Task: estimate the HSE06+D3(BJ) result for niobium trisulphide-I (space group P-1).
Answer: computed VBM–CBM gap 0.98 eV
In experiments on it, the band gap is 1.0 eV (photoconduction edge).

Task: estimate the DD-RSH-CAM result for YGaO3 (space group R-3c).
Answer: computed VBM–CBM gap 7.24 eV

Q: What does N12-SX give for YInSe3 (space group P3m1)?
A: The computed VBM–CBM gap is 1.52 eV.

Task: estimate the GGA-PBEsol result for Sr2CaZn9(100) surface (space group C2/m) (13.5 Å film).
Answer: computed VBM–CBM gap 0.00 eV

Task: estimate the LDA result for the (010) surface of CrAs2 (space group Cmc21) (11.3 Å film).
Answer: computed VBM–CBM gap 0.00 eV

Q: What does r2SCAN+rVV10 give for Nb6PtAl (space group Pm-3)?
A: The computed VBM–CBM gap is 0.00 eV.

Task: estimate the HISS result for Ti2NbC (space group C2/m).
Answer: computed VBM–CBM gap 0.00 eV

Q: What does HLE17 give for ordered Cd0.6Hg0.4S(010) surface (space group Imm2) (10.3 Å film)?
A: The computed VBM–CBM gap is 1.99 eV.

Q: What does LDA give for a nanosheet of NbCo2Te3 (space group P21/m) (1 layer)?
A: The computed VBM–CBM gap is 0.00 eV.

Task: estimate the HSE result for In2AlPAs2 (space group P-3m1).
Answer: computed VBM–CBM gap 0.00 eV

Task: estimate the HSE result for Ba2Bi2O2Te3 (space group C2/m).
Answer: computed VBM–CBM gap 1.69 eV

Task: estimate the LDA result for the (101) surface of Li6S2Se (space group I4/mmm) (11.9 Å film).
Answer: computed VBM–CBM gap 3.28 eV

Q: What does HSE06+D3(BJ) give for a nanosheet of CaC12 (space group P6/mmm) (2 layers)?
A: The computed VBM–CBM gap is 0.00 eV.
Measurements on bulk CaC12 (simple cubic) find a band gap of 0 eV (a metal, no gap).

Task: estimate the LDA result for Ag2PdO2(110) surface (space group C2/m) (11.3 Å film).
Answer: computed VBM–CBM gap 0.15 eV

Q: What does HSE give for a thin (101)-oriented layer of LaYAu4 (about 10 Å thick, with Ag for the outermost Au)?
A: The computed VBM–CBM gap is 0.00 eV.

Task: estimate the r²SCAN result for Ta5W4Zn (space group P4/mmm).
Answer: computed VBM–CBM gap 0.00 eV

Task: estimate the HSE result for TaIr2Cu (space group I4/mmm).
Answer: computed VBM–CBM gap 0.00 eV

Task: estimate the HSE result for BeZnSe2(110) surface (space group Pmn21) (10.2 Å film).
Answer: computed VBM–CBM gap 2.48 eV

Task: estimate the LDA result for Bi7Sb (space group R3m).
Answer: computed VBM–CBM gap 0.00 eV

Q: What does r2SCAN+D4 give for As2Te2S (space group C2/m)?
A: The computed VBM–CBM gap is 0.23 eV.

Task: estimate the SOGGA result for NaYTl2Cl6(11-20) surface (space group R-3) (3.8 Å film).
Answer: computed VBM–CBM gap 3.03 eV

Task: estimate the N12 result for Ba5Bi2O2(010) surface (space group C2/m) (5.5 Å film) (remark: doubtful: the gap is so narrow that the bands may be crossed or inverted).
Answer: computed VBM–CBM gap 0.02 eV

Task: estimate the HSE result for a thin (010)-oriented layer of Sc3Sb2Te (about 12 Å thick ({110} on the underlying cubic axes), with Nb for the outermost Sb).
Answer: computed VBM–CBM gap 0.00 eV

Task: estimate the HSE result for the (100) surface of Nb8In (space group I4/mmm) (14.7 Å film).
Answer: computed VBM–CBM gap 0.00 eV